First-principles data

We ran EAM (force field) on B2 CuTi and found that its volume is 14.7 Å³/atom. In the lab, CuTi (P4/mmm) shows a volume of 14.08 Å³/atom (diffraction). When NaBi [P4/mmm] (at 1 GPa) is calculated with DFT (r2SCAN), the density of states within about 0.2 eV of the Fermi level is 0.329 states/eV per atom and the mean Fermi velocity is 11.69 10⁵ m/s. We ran DFT (PBE) on Mg2CdZn5S8 [R3m] and found that its hole mass (harmonic mean over directions) is 0.648 m_e. When Cu<sub>6</sub>Pt [R-3m, rhombohedral] (-3% biaxial strain in the (0001) plane, other dimensions held) is calculated with DFT (r2SCAN), the mean distance to the nearest neighbour is 2.492 Å, the shortest distance from Pt to its first shell of neighbours is 2.538 Å and the longest distance from Pt to its first shell of neighbours is 2.660 Å. We ran DFT (PBEsol) on BaCaTi2O6 [P4/mmm] (uniaxial [110] strain of -0.5%) and found that its volume is 11.9 Å³/atom. When Ag<sub>2</sub>SrSi<sub>2</sub> [I4/mmm, tetragonal] (+1% biaxial strain in the (001) plane) is calculated with PET-OMAD-S (machine-learned potential), the volume is 19.8 Å³/atom. In the lab, unstrained Ag2SrSi2 (I4/mmm) shows a volume of 20.11 Å³/atom (diffraction). We ran PET-OMAD-S (machine-learned potential) on Pd<sub>3</sub>Cs<sub>2</sub>Se<sub>4</sub> [Fddd, orthorhombic] and found that its energy of formation is -0.74 eV/atom. When wurtzite aluminium antimonide (+0.75% biaxial strain in the (0001) plane) is calculated with DFT (PBEsol) (remark: without LO-TO splitting), the top optical phonon is 316 cm-1. In experiments on unstrained AlSb (F-43m), the highest zone-centre phonon is 319 cm⁻¹ (infrared reststrahlen reflectivity). When TiSi<sub>3</sub>C<sub>4</sub> [P-4m2, tetragonal] is calculated with GFN1-xTB (tight binding) (remark: doubtful), the mean electron mass is 5.30 m_e. When NbHf<sub>2</sub>N<sub>3</sub> [P-3m1, trigonal] (+4.5% uniaxial strain along [0001]) is calculated with DFT (PBE), the calculated band gap is 0.00 eV. We ran MACE-MPA-0 (machine-learned potential) on NiSi [Pmmn] (-2.4% uniaxial strain along [010]) (remark: doubtful: it relaxed to a cell whose proportions differ from the given one's by over 8%) and found that its volume is 11.5 Å³/atom. Measurements on unstrained NiSi (Pnma) find a volume of 12.09 Å³/atom (diffraction). We ran DFT (PBEsol) on NaKSe [F-43m, cubic] and found that its energy of formation is -1.02 eV/atom. When GeSi<sub>2</sub>N<sub>4</sub> [Imma, orthorhombic] is calculated with DFT (PBEsol), the longest distance from Si to its first shell of neighbours is 1.914 Å. We ran rev-vdW-DF2 on rhombohedral Pb<sub>3</sub>P<sub>2</sub>O<sub>8</sub> (+3% biaxial strain in the (11-20) plane) and found that its lattice constant a is 5.584 Å, its lattice constant c is 20.87 Å, its density is 7.381 g/cm³, its mean distance to the nearest neighbour is 1.764 Å, its shortest distance from Pb to its first shell of neighbours is 2.385 Å and its longest distance from Pb to its first shell of neighbours is 2.635 Å. Experiment gives unstrained Pb3P2O8 (low-temperature monoclinic, C2/c) a density of 7.38 g/cm³ (single crystal, directly measured density). When TlCu<sub>2</sub>Se<sub>2</sub>O<sub>10</sub> [C2/m, monoclinic] (-3% biaxial strain in the (001) plane) is calculated with DFT (PBEsol) (remark: doubtful), the strain normal to the (001) plane is 3.656 %. We ran MACE-MPA-0 (machine-learned potential) on Ga<sub>3</sub>InAl<sub>2</sub>N<sub>3</sub>P<sub>3</sub> [P31m, trigonal] and found that its bulk modulus is 88 GPa. We ran PBE+D3(BJ) on tungsten sulfide selenide (WSeS) [P-6m2, hexagonal] and found that its volume is 18.6 Å³/atom. When rutile titanium(IV) oxide [P4<sub>2</sub>/mnm, tetragonal] (+1.2% biaxial strain in the (110) plane) is calculated with GFN1-xTB (tight binding), the mean electron mass is 1.21 m_e. In experiments on unstrained TiO2 (anatase, I41/amd), the electron mass is 1 m_e (single crystal). We ran DFT-LDA on ZnCuO<sub>2</sub> [P-4m2, tetragonal] and found that its lowest optical phonon at the zone centre (negative if imaginary) is 105.3 cm⁻¹. When Mg3Cu2O4Cl2 [I4/mmm] is calculated with DFT (PBEsol) (remark: doubtful: it relaxed to a cell whose proportions differ from the given one's by over 8%), the volume is 12.4 Å³/atom. When FeMo [Cmme, orthorhombic] (+2% uniaxial strain along [100]) is calculated with DFT-LDA, the net moment is 1.03 μB/atom. We ran DFT (r2SCAN) on η-Hf<sub>3</sub>N<sub>2</sub> and found that its lattice constant a is 3.209 Å, its lattice constant c is 23.31 Å, its density is 13.50 g/cm³, its mean distance to the nearest neighbour is 2.268 Å, its shortest distance from N to its first shell of neighbours is 2.248 Å and its longest distance from N to its first shell of neighbours is 2.299 Å. Experiment gives it a = 3.206, c = 23.26 Å (ε, X-ray powder diffraction). We ran hybrid DFT (HSE06) on barium metatitanate (BaTiO<sub>3</sub>) [Pm, monoclinic] and found that its calculated smallest direct gap is 3.709 eV. Experiment gives BaTiO3 (tetragonal, P4mm) a smallest direct gap of 3.13 eV (single crystal, 298 K, from k^2 extrapolation, optical absorption edge). When HfZrVRe3 [P63mc] (+1.5% biaxial strain in the (0001) plane) is calculated with DFT (PBE), the lattice constant a is 5.376 Å, the lattice constant c is 8.342 Å, the density is 13.98 g/cm³, the mean distance to the nearest neighbour is 2.748 Å, the shortest distance from Zr to its first shell of neighbours is 3.018 Å and the longest distance from Zr to its first shell of neighbours is 3.270 Å.